Comparing methods with experiment: band gap

### Cs3Sb2Br9 (P-3m1)
| source | value | notes |
|---|---|---|
| GGA-PBEsol | 1.75 eV | calculated |
| PBE0 | 3.21 eV | calculated |
| r2SCAN meta-GGA | 2.13 eV | calculated |
| HSE06 hybrid DFT | 2.38 eV | calculated |
| GGA-PBE | 2.01 eV | calculated |
| experiment | 2.5 eV | optical gap, layered vacancy-ordered perovskite, powder, UV-vis reflectance |
| experiment | 2.52 eV | optical gap, powder, absorption edge |

### skutterudite LaRu4Sb12
| source | value | notes |
|---|---|---|
| GGA-PBEsol | 0.00 eV | calculated |
| rev-vdW-DF2 | 0.00 eV | calculated |
| GGA-PBE | 0.00 eV | calculated |
| r2SCAN meta-GGA | 0.00 eV | calculated |
| WC | 0.00 eV | calculated |
| experiment | 0 eV | filled skutterudite, a metal, no gap |

### LaOs4As12 (Im-3)
| source | value | notes |
|---|---|---|
| GGA-PBE | 0.00 eV | calculated |
| optB88-vdW | 0.00 eV | calculated |
| SCAN | 0.00 eV | calculated |
| DFT-LDA | 0.00 eV | calculated |
| r2SCAN meta-GGA | 0.00 eV | calculated |
| experiment | 0 eV | a metal, no gap |

### Na6ZnS4 (P63mc)
| source | value | notes |
|---|---|---|
| r2SCAN meta-GGA | 2.75 eV | calculated |
| GGA-PBEsol | 2.12 eV | calculated |
| DFT-LDA | 2.00 eV | calculated |
| HSE06@PBE | 3.22 eV | calculated |
| HSE06 hybrid DFT | 3.24 eV | calculated |
| experiment | 3.47 eV | diffuse reflectance |